Computed values

- ScOs2Ga (Fm-3m): r²SCAN mean atomic volume 15.1 Å^3/atom
- Si5C6 (R-3c): HSE mean atomic volume 10.2 Å^3/atom
- Hf7C5Cl4 (P-3m1): GGA-PBEsol mean atomic volume 16.0 Å^3/atom
- LaCu2Ga8 (I4/mmm): r²SCAN mean atomic volume 17.8 Å^3/atom
- K4NaCo12Te12 (Cmmm): r²SCAN mean atomic volume 25.8 Å^3/atom
- YCo4Sn3Sb9 (R3): r²SCAN mean atomic volume 22.2 Å^3/atom
- ScB3C3 (P-62m): r²SCAN mean atomic volume 10.3 Å^3/atom
- AlGeO3 (C2/m): HSE mean atomic volume 10.6 Å^3/atom
- Au2Si (Fm-3m): GGA-PBEsol mean atomic volume 17.6 Å^3/atom
- Ti3Mo4C7 (P3m1): r²SCAN mean atomic volume 10.3 Å^3/atom
- TiVC2 (I41/amd): GGA-PBEsol mean atomic volume 9.3 Å^3/atom
- NiPtO3 (R-3): r²SCAN mean atomic volume 10.5 Å^3/atom
- Re2B3 (R-3m): r2SCAN+rVV10 mean atomic volume 9.6 Å^3/atom
- WMoI4 (Cmc21): r²SCAN mean atomic volume 38.1 Å^3/atom
- GaCrVO4Cl (C2/m): r2SCAN+U mean atomic volume 12.9 Å^3/atom
- LiNiAl4As2 (R-3m): r²SCAN mean atomic volume 17.6 Å^3/atom
- Pd5Au2O8 (P21/c): GGA-PBEsol mean atomic volume 13.0 Å^3/atom
- Ca9FeO10 (C2/m): HSE mean atomic volume 13.4 Å^3/atom
- BaIr3Al4 (P4/mmm): SCAN mean atomic volume 18.4 Å^3/atom
- ScAsS (P3m1): r²SCAN mean atomic volume 21.0 Å^3/atom
- epsilon-Ag3Sn: r²SCAN mean atomic volume 18.8 Å^3/atom; vs experiment: volume = 18.49 Å³/atom (diffraction)
- Li3UN3 (Pm-3m): r²SCAN mean atomic volume 11.8 Å^3/atom
- Ga2GeTe (I-42d): r²SCAN mean atomic volume 26.5 Å^3/atom
- CuMn3Se4 (P-43m): r²SCAN mean atomic volume 23.8 Å^3/atom
- Zn2HfTiN4 (Pc): GGA-PBEsol mean atomic volume 11.2 Å^3/atom
- C40 vanadium disilicide: r²SCAN mean atomic volume 12.5 Å^3/atom; vs experiment: volume = 12.82 Å³/atom (diffraction)
- Ba3Dy2Ag2O5Te2 (Cmc21): r2SCAN+rVV10 mean atomic volume 21.0 Å^3/atom
- ZnSc8Ti9N18 (R-3m): r²SCAN mean atomic volume 10.5 Å^3/atom
- MnGeO4 (Pmn21): r²SCAN mean atomic volume 9.3 Å^3/atom
- Ca3Mg2Al4Si4P2 (C2/m): r²SCAN mean atomic volume 21.3 Å^3/atom
- LiRu7Rh4 (P-6m2), no spin: r²SCAN mean atomic volume 13.6 Å^3/atom
- Co2AlGe2 (P3m1): DFT-LDA mean atomic volume 12.7 Å^3/atom